SiC in Cm, #8 / PBEsol / lattice parameter a 10.77 Å / unit-cell edge length b 2.955 Å / cell length c 5.531 Å / theoretical density 3.089 g cm⁻³ / mean nearest-neighbour distance 1.783 Å / β (conventional cell) 101.6 deg; vs experiment: SiC (phase not stated): density 3.217 g/cm³ (298 K)
ScCu3Ga2 in P63/mmc, #194 / r²SCAN / lattice parameter a 4.134 Å / cell length c 11.69 Å / theoretical density 7.201 g cm⁻³ / mean nearest-neighbour distance 2.525 Å / shortest interatomic distance d_min 2.457 Å
MgLaPd2Zn in I-4m2, #119 / r²SCAN / lattice parameter a 4.073 Å / cell length c 12.21 Å / theoretical density 7.240 g cm⁻³ / mean nearest-neighbour distance 2.753 Å / shortest interatomic distance d_min 2.644 Å
In3Al3N2As4 in P3m1, #156 / r²SCAN / lattice parameter a 3.896 Å / cell length c 19.17 Å
CuZnO2 in P3m1, #156, Bi at the Cu position, 25% Bi / r²SCAN / lattice parameter a 3.247 Å / cell length c 5.498 Å / mean dopant-site bond length (CN = 4) 2.230 Å / change in average atomic volume 7.423 %
LaYGa2 in I4/mmm, #139 / r²SCAN / lattice parameter a 5.192 Å / cell length c 7.348 Å / theoretical density 6.159 g cm⁻³ / mean nearest-neighbour distance 3.180 Å / mean Ga–neighbor distance (8 nearest neighbors) 3.180 Å
BaMg2AgGe in I4mm, #107 / r²SCAN / lattice parameter a 4.578 Å / cell length c 12.17 Å
Ba2MgCu3Sb4 in C222, #21 / r²SCAN / lattice parameter a 6.678 Å / unit-cell edge length b 6.704 Å / cell length c 11.15 Å
Co6Ga5Ge in Cmmm, #65 / r²SCAN / lattice parameter a 4.037 Å / unit-cell edge length b 12.13 Å / cell length c 5.711 Å
In2Al2NAs3 in P-4m2, #115 / r²SCAN / lattice parameter a 3.976 Å / cell length c 11.15 Å / theoretical density 4.919 g cm⁻³ / mean nearest-neighbour distance 2.371 Å / mean N–neighbor distance (4 nearest neighbors) 2.263 Å
MgHg2Se3 in Cm, #8 / PBEsol / lattice parameter a 7.426 Å / unit-cell edge length b 12.87 Å / cell length c 4.320 Å / theoretical density 6.549 g cm⁻³ / mean nearest-neighbour distance 2.602 Å / mean Mg–neighbor distance (4 nearest neighbors) 2.575 Å
Ti4Zn in Fmmm, #69 / r²SCAN / lattice parameter a 4.088 Å / unit-cell edge length b 4.111 Å / cell length c 19.74 Å / theoretical density 5.142 g cm⁻³ / mean nearest-neighbour distance 2.812 Å / mean Ti–neighbor distance (12 nearest neighbors) 2.875 Å
AgCu2Al in P4mm / r²SCAN / lattice parameter a 3.019 Å / cell length c 5.991 Å
In3P2O8 in I-43d, #220 / r²SCAN / lattice parameter a 11.17 Å; vs experiment: a = 11.152 Å (293 K, diffraction)
Ti4Ni4Ge3Si5 in Pm, #6, Pt at the Ni position (site 1 of 4), 1 in 8 / r²SCAN / lattice parameter a 5.824 Å / unit-cell edge length b 3.032 Å / cell length c 13.19 Å / mean dopant-site bond length (CN = 6) 2.514 Å / change in average atomic volume 1.597 %
CrTi2MoN4 in P3m1, #156, W at the Cr position, 1 in 4 / PBEsol / lattice parameter a 2.810 Å / cell length c 10.86 Å / mean dopant-site bond length (CN = 6) 2.074 Å / change in average atomic volume 1.536 %
CaMg2Pd9 in P4/mmm, #123, Zn at the Mg position, 1 in 4 / r²SCAN / lattice parameter a 3.999 Å / cell length c 11.83 Å / mean dopant-site bond length (CN = 12) 2.757 Å / change in average atomic volume -0.656 %
β-UNiO4 / PBEsol / lattice parameter a 6.487 Å / unit-cell edge length b 6.724 Å / cell length c 6.318 Å
Fe2CoAl4 in I4/mmm, In substituting for Al, 1 in 16 / r²SCAN / lattice parameter a 5.661 Å / cell length c 5.707 Å / mean dopant-site bond length (CN = 6) 2.518 Å / change in average atomic volume 1.958 %
SrAg2GaSi in I4mm, #107 / PBEsol / lattice parameter a 4.441 Å / cell length c 10.31 Å / theoretical density 6.551 g cm⁻³ / mean nearest-neighbour distance 2.667 Å / shortest interatomic distance d_min 2.435 Å
La7Zr in Fm-3m / r²SCAN / lattice parameter a 10.32 Å
CuCrS2 in R3m, #160 / PBEsol / lattice parameter a 3.462 Å / cell length c 18.12 Å; vs experiment: a = 3.47, c = 18.632 Å (trigonal layered R3m, ceramic, 300 K, powder XRD)
CoAg in P3m1 / r²SCAN / lattice parameter a 2.713 Å / cell length c 8.881 Å
reidite (ZrSiO4) in I41/a, Br substituting for O, 1 in 16 / HSE06 / lattice parameter a 4.864 Å / cell length c 10.71 Å / average nearest-neighbor distance at the doped site 2.418 Å / change in average atomic volume 8.007 %